DFT results

| Formula | Space group | System | observed | Method | Remark | Result |
|---|---|---|---|---|---|---|
| Ga4SiO8 | C2/m | +4.5% biaxial strain in the (001) plane, other dimensions held | - | HISS | - | calculated minimum direct band gap 4.886 eV |
| tetragonal AlAsGa₂P₂ | I4̄m2 | -1.5% biaxial strain in the (001) plane | - | r2SCAN-L | - | strain-induced change in total energy 5.273 meV per atom; ⟨σ∥⟩ (tension positive) -2.030 GPa |
| cubic indium tin antimonide InSnSb | F4̄3m | on the lattice of InSnBi | - | LDA | - | density of states N(E) averaged over approximately EF ± 0.2 eV 0.402 states/eV per atom; average band velocity magnitude at EF 6.436 10⁵ m/s |
| BaCd3O4 | Cmmm | - | - | PBEsol | - | atomic volume 17.6 Å^3/atom |
| tetragonal intermetallic Rh₃ZnGa₂ | P4/mmm | - | - | PBEsol | without LO-TO splitting | maximum zone-center phonon frequency (no LO-TO splitting) 251 cm^-1 |
| hexagonal CaOSeZn | P6₃mc | - | - | r2SCAN | - | average electron effective mass 0.23 m₀ |
| rhombohedral hafnium zinc nitride Hf₂ZnN | R3̄m | +1.2% biaxial strain in the (0001) plane | - | HSE06 | - | atomic volume 15.8 Å^3/atom |
| trigonal cobalt aluminum germanide Co₂AlGe₂ | P3̄m1 | - | - | LDA | - | density of states N(E) averaged over approximately EF ± 0.2 eV 0.357 states/eV per atom; shear modulus (VRH average) 76.73 GPa; E_VRH 199.5 GPa; C11 253.0 GPa; C12 98.28 GPa; C13 111.2 GPa |
| tetragonal ordered In₀.₅Al₀.₅N | I4̄2d | -0.5% uniaxial strain along [001] | In0.5Al0.5N (alloy, wurtzite, P63mc): optical gap 2.56 eV (film, sputtered on sapphire, degenerate n-type 10^20-10^21 cm-3, Burstein-Moss shifted) | revPBE0 | - | calculated minimum direct band gap 3.234 eV |
| cubic ordered Mg₀.₅Zn₀.₅Zr₃O | Fm3̄m | - | - | r2SCAN+rVV10 | - | atomic volume 17.6 Å^3/atom |
| orthorhombic intermetallic CrAu₅ | Cmmm | -0.75% biaxial strain in the (001) plane | - | r2SCAN | - | unit-cell parameter a 4.124 Å; lattice parameter b 12.21 Å; lattice parameter c 4.081 Å; theoretical density 16.75 g/cc; mean nearest-neighbor separation 2.855 Å; shortest Cr–neighbor distance in the first coordination shell 2.859 Å |
| monoclinic magnesium lead tin sulfide Mg₂PbSnS₄ | P2/m | - | - | TASK | - | calculated energy gap 1.38 eV |
| tetragonal strontium iridium hydride Sr₂IrH₅ | I4mm | - | - | PBEsol+D3(BJ) | without LO-TO splitting | maximum zone-center phonon frequency (no LO-TO splitting) 1953 cm^-1 |
| tetragonal silver manganese aluminum oxide AgMn₂AlO₄ | I4̄2m | - | - | r2SCAN | not the ground state | highest zone-center phonon frequency of the computed cell 716.4 cm^-1; maximum atom-resolved spin moment 4.232 μB |
| cubic intermetallic MgScNiCu | F4̄3m | - | - | MACE-MPA-0 (machine-learned potential) | without LO-TO splitting | maximum zone-center phonon frequency (no LO-TO splitting) 249 cm^-1 |
| YNi3Zn2 | P6/mmm | - | - | r2SCAN | - | E_form -0.38 eV/atom |
| rhombohedral Na₂O₆TeTi | R3 | -2.4% biaxial strain in the (0001) plane | - | HSE06 | - | calculated energy gap 4.77 eV |
| trigonal intermetallic Ni₂CuGa₃ | P3̄m1 | - | - | LDA | - | density of states N(E) averaged over approximately EF ± 0.2 eV 0.288 states/eV per atom |
| PdInSb | P3m1 | - | - | MS2 | - | density of states N(E) averaged over approximately EF ± 0.2 eV 0.426 states/eV per atom; average band velocity magnitude at EF 9.337 10⁵ m/s |
| monoclinic ordered In₀.₅Al₀.₅Cl₃ | C2 | - | - | r2SCAN+D3(BJ) | - | average electron effective mass 0.90 m₀ |
| cubic BaLaNaO₆W | F4̄3m | - | - | HSE06 | - | calculated energy gap 3.93 eV |
| tetragonal BiOS₂Sb | P4/nmm | -3% biaxial strain in the (001) plane | - | r2SCAN+D3(BJ) | - | atomic volume 20.0 Å^3/atom |
| rhombohedral Pb₄S₃Se₂Zn | R3m | - | - | HSE06 | - | calculated energy gap 0.97 eV |
| In3AlP4 | Pmm2 | - | - | PBEsol | without LO-TO splitting | maximum zone-center phonon frequency (no LO-TO splitting) 412 cm^-1 |
| tetragonal intermetallic BaCa₄Cd | P4/mmm | +1.5% biaxial strain in the (001) plane | - | r2SCAN | without LO-TO splitting | maximum zone-center phonon frequency (no LO-TO splitting) 172 cm^-1 |
| orthorhombic LaOS | Cmce | - | volume 19.43 Å³/atom (diffraction) | PET-MAD-S 1.6+D3(BJ) (machine-learned potential) | - | atomic volume 19.1 Å^3/atom |
| monoclinic CdGeSiSrZn | C2 | - | - | r2SCAN | doubtful: the cell and its end members may not have kept one structure | mixing energy relative to SrZn₂GeSi and SrCd₂GeSi in the I4mm structure 27.72 meV per atom |
| tetragonal intermetallic Mg₃Ir₂Ag | P4/mmm | - | - | r2SCAN | - | atomic volume 15.7 Å^3/atom |
| rhombohedral hafnium gallium carbide Hf₅Ga₂C₃ | R3̄m | - | - | HSE06 | - | atomic volume 15.6 Å^3/atom |
| rhombohedral AsB₅P₃Sb | R3m | +3.6% shear strain between [1-100] and [0001] | - | r2SCAN | - | mean nearest-neighbor separation 1.995 Å; shortest P–neighbor distance in the first coordination shell 1.920 Å; maximum first-shell P–neighbour separation r_max 2.054 Å |
| tetragonal ordered Hf₀.₅Zr₀.₅TaV₂Ge₂ | I4mm | - | - | LDA | - | atomic volume 15.2 Å^3/atom |
| monoclinic HfPtSSe₃ | Pm | - | - | OFR2 | doubtful: it includes the strain energy of another functional's geometry | E_form -0.91 eV/atom |